Computed values

Formula, Symmetry, Case, lab value, Method, Remark, Result
TiAl2Si, Cmcm, -, -, SCAN+rVV10, -, average volume per atom 15.2 Å³/atom
ZnGa2SeS3, "Cm, no. 8", -, -, r2SCAN+D4, -, average volume per atom 21.2 Å³/atom
ScSeF, "Cmcm, no. 63", -, -, DFT (PBEsol), -, electron effective mass m* 3.18 m0
InGa3Al4As8, "R3m, no. 160", -, -, DFT (PBEsol), -, hole conductivity effective mass (directional harmonic mean) 0.217 m0; G_VRH 38.44 GPa; Hill-averaged Young's modulus 97.14 GPa; C11 126.6 GPa; C12 42.55 GPa
palmierite-type Sr3V2O8, -, "(10-10) biaxial strain, ε = -3%", -, DFT (r2SCAN), -, energy difference ΔE with respect to the unstrained lattice 15.86 meV/atom; mean in-plane stress (negative in compression) -6.221 GPa
zinc-blende ZnSe, "F-43m, no. 216", -, "thermal conductivity = 18 W/(m K) (polycrystal, CVD)", DFT (PBEsol), -, "κ_l,avg (300 K) 19.68 W m⁻¹ K⁻¹; κ_l,avg (300 K, no isotope scattering) 20.72 W m⁻¹ K⁻¹"
Mn3Fe2, "P4/mmm, no. 123", -, -, MEAM (force field), -, lowest zone-center optical phonon frequency (negative if imaginary) 80.23 cm⁻¹
Cu7Co, Fm-3m, -, -, hybrid DFT (HSE06), not the ground state, E_form 0.00 eV/atom
BeZnSeTe, "R3m, no. 160", uniaxial strain ε = +1.5% along [1-100], -, DFT (PBEsol), -, static relative permittivity 9.6
In3GaP3Sb, "Pm, no. 6", -, -, hybrid DFT (HSE06), -, average volume per atom 26.5 Å³/atom
wurtzite BP, -, uniaxial strain ε = -1.2% along [0001], "unstrained BP (F-43m): refractive index = 3.3 (at 496 nm, 298 K, Brewster angle); unstrained BP (zinc-blende, F-43m): electronic permittivity = 8.2", SOGGA11, -, lowest zone-center optical phonon frequency (negative if imaginary) 196.9 cm⁻¹; ε_∞ (isotropic average) 9.498; polarization-averaged long-wavelength refractive index 3.082; n_e − n_o 0.056
CdNiC2O6, "R-3, no. 148", "(0001) biaxial strain, ε = -1%", -, DFT (PBEsol), -, lowest zone-center optical phonon frequency (negative if imaginary) 137.0 cm⁻¹
Mg2Ni, "C2/m, no. 12", -, Mg2Ni (P6222): volume = 17.17 Å³/atom (diffraction), DFT-LDA, -, average volume per atom 15.7 Å³/atom
W3Co, "Pm-3n, no. 223", at the lattice parameters of V3Co, -, TM, -, magnetic moment 0.23 μ_B/atom
Ba3As2P4N8O6, "P-1, no. 2", uniaxial strain ε = -2.4% along [001], -, DFT (PBEsol), -, static relative permittivity 12.6
6H-ZnS, "P63mc, no. 186", at 3 GPa, "ZnS (10-layer polytype, P63mc) at ambient pressure: volume = 19.76 Å³/atom (diffraction)", DFT (PBEsol), -, average volume per atom 18.6 Å³/atom
Sn4GeS5, "R-3m, no. 166", -, -, DFT (PBEsol), -, mass density 5.181 g/cm3; mean nearest-neighbor separation 2.818 Å; length of lattice vector a 3.998 Å; unit cell dimension c 49.17 Å; mean bond length between the S site and its 6 nearest neighbours 2.832 Å
YTi2TaO8, "I-4m2, no. 119", -, -, DFT (PBEsol), -, calculated minimum direct band gap 2.802 eV
Ba2SrPbPt2O6, Cm, +1.6% biaxial strain in the (010) plane, -, DFT (PBEsol), -, average volume per atom 16.6 Å³/atom
Fr2RbBiH6, Fm-3m, -, -, DFT (PBEsol), -, K_0 16 GPa
Na4RaP2, "R-3m, no. 166", uniaxial strain ε = -1% along [1-100], -, DFT (PBEsol), without LO-TO splitting, highest Γ-point phonon frequency 244 cm⁻¹
LiHfRhSn, "F-43m, no. 216", -, -, DFT (r2SCAN), -, average volume per atom 16.4 Å³/atom
VSSe, P3m1, -, -, HISS, -, magnetic moment 0.33 μ_B/atom
ScZrRhCu, "F-43m, no. 216", "(001) biaxial strain, ε = +0.75%", -, DFT (r2SCAN), -, calculated VBM–CBM gap 0.00 eV
BeZn4S4Te, "R3m, no. 160", "uniaxial ε_[11-20] = -3.6%, ε_⊥ = 0", -, DFT (r2SCAN), without LO-TO splitting, highest Γ-point phonon frequency 604 cm⁻¹
K3Ag2AuF6, C2/m, -, -, DFT (PBEsol), -, electron effective mass m* 1.17 m0
Z-phase TaCrN, "P4/nmm, no. 129", -, -, DFT (r2SCAN), -, average volume per atom 11.0 Å³/atom
rock-salt InP, Fm-3m, "-2.25% uniaxial strain along [111], other dimensions held", "unstrained InP (sphalerite, F-43m): band gap = 1.35 eV (at Γ)", M06-SX, -, calculated VBM–CBM gap 0.00 eV
PbSnO3, R-3, -, -, DFT (PBEsol), -, E_form -1.49 eV/atom
SnSi5, "Imm2, no. 44", uniaxial strain ε = -3% along [001], -, GFN1-xTB (tight binding), -, average volume per atom 23.1 Å³/atom
ZrNbMoP3, R3, -, -, hybrid DFT (HSE06), -, average volume per atom 15.9 Å³/atom
Ti3S2Se4, "P3m1, no. 156", "(0001) biaxial strain, ε = -1%", -, rVV10, without LO-TO splitting, highest Γ-point phonon frequency 348 cm⁻¹